## Sn₂Ge₃SiN₈ (Cm, No. 8), [001] axis strained uniaxially by -2.4%
PW91 results
calculated smallest direct gap: 1.238 eV

## In₂Ge₂O₇ (Fd3̄m, No. 227), [111] axis strained uniaxially by -1.2%
PBE+D3 results
calculated smallest direct gap: 1.160 eV
experiment: unstrained In2Ge2O7 (C2/m): band gap = 4.43 eV

## cubic perovskite SnPbO₃
GW (G0W0 from PBE) results
calculated smallest direct gap: 3.923 eV
experiment: SnPbO3 (Fd-3m): band gap = 2.8 eV (powder, UV-vis diffuse reflectance)

## GaAs, [111] axis strained uniaxially by -1.5%
GW (G0W0 from PBE) results
calculated smallest direct gap: 0.523 eV
experiment: unstrained GaAs (zincblende, F-43m): band gap = 1.42 eV (300 K, spectroscopic ellipsometry)